Computed values

Sn2GeS2Se4 (#8)
functional: PBE+D3(BJ)
atomic volume: 23 Å³/atom

vacancy-ordered double perovskite rubidium hexachloroplatinate
functional: DFT (PBE)
atomic volume: 30 Å³/atom
measured: volume = 26.82 Å³/atom (diffraction)

SrCuZnGe2 (#119)
functional: DFT (PBEsol)
atomic volume: 19 Å³/atom

ordered Hg0.5Cd0.5S0.5Te0.5 (#156)
functional: CHGNet 0.3.0 (machine-learned potential)
atomic volume: 31 Å³/atom

NbWMo2 (#35)
functional: PET-MAD-S 1.6 (machine-learned potential)
atomic volume: 16 Å³/atom

niobium nitride (NbN) (#225)
functional: RPBE
atomic volume: 11 Å³/atom
measured: volume = 10.50 Å³/atom (diffraction)

ZrNiSi2 (#31)
functional: MACE-MPA-0 (machine-learned potential)
atomic volume: 14 Å³/atom

rock-salt YN (Fm-3m)
functional: DFT (PBE)
atomic volume: 15 Å³/atom
measured: volume = 14.50 Å³/atom (diffraction)

MoReS2Te2 (#8)
functional: PBE+D3(BJ)
atomic volume: 20 Å³/atom

Cd2SSe (R3m)
functional: DFT (PBEsol)
atomic volume: 26 Å³/atom

MoSeTe (#164)
functional: rev-vdW-DF2
atomic volume: 23 Å³/atom

Zn3InSe3S (#123)
functional: DFT (r2SCAN)
atomic volume: 20 Å³/atom

RuIrO4 (#65)
functional: DFT (PBEsol)
atomic volume: 10 Å³/atom

Cd2STe (Pmn21)
functional: DFT (r2SCAN)
atomic volume: 30 Å³/atom

Ta3Ga (#223)
functional: MACE-MPA-0 (machine-learned potential)
atomic volume: 17 Å³/atom

NaCl-type cadmium telluride
functional: MACE-MPA-0 (machine-learned potential)
atomic volume: 29 Å³/atom
measured: CdTe (F-43m): volume = 34.01 Å³/atom (diffraction)

LiCa2Ag3 (#164)
functional: DFT (PBE)
atomic volume: 24 Å³/atom

sulvanite-type copper tantalum selenide
functional: DFT (r2SCAN)
atomic volume: 23 Å³/atom

La2ScTl9 (P-3m1)
functional: MACE-MPA-0 (machine-learned potential)
atomic volume: 28 Å³/atom

ScTaRuFe (#99)
functional: DFT (PBEsol)
atomic volume: 15 Å³/atom

niobium diarsenide (NbAs2) (#12)
functional: PET-MAD-S 1.6 (machine-learned potential)
atomic volume: 18 Å³/atom
measured: volume = 18.01 Å³/atom (295 K, diffraction)

rock-salt lanthanum antimonide
functional: DFT (PBEsol)
atomic volume: 34 Å³/atom
measured: volume = 33.93 Å³/atom (diffraction)

Sn3SSe5 (#146)
functional: PBE+D3(BJ)
atomic volume: 25 Å³/atom

Sc2BAlN4 (P3m1)
functional: DFT (PBEsol)
atomic volume: 11 Å³/atom

Al4SbAs3 (P-43m)
functional: rSCAN
atomic volume: 24 Å³/atom

PtAg3 (#221)
functional: EAM (force field)
atomic volume: 16 Å³/atom

Mo6CoNiB6 (C2/m)
functional: DFT (PBEsol)
atomic volume: 10 Å³/atom

PbGe (F-43m)
functional: DFT (PBE)
atomic volume: 33 Å³/atom

wurtzite GaN (P63mc)
functional: DFT (r2SCAN)
atomic volume: 11 Å³/atom
measured: volume = 11.52 Å³/atom (diffraction)

ordered Sn0.25Si0.5Ge0.25 (#42)
functional: DFT (PBE)
atomic volume: 26 Å³/atom

cubic double perovskite barium zinc tungstate
functional: WC
atomic volume: 13 Å³/atom
measured: volume = 13.37 Å³/atom (diffraction)

ordered Ga0.25Sc0.625In0.125N (#1)
functional: DFT (PBE)
atomic volume: 14 Å³/atom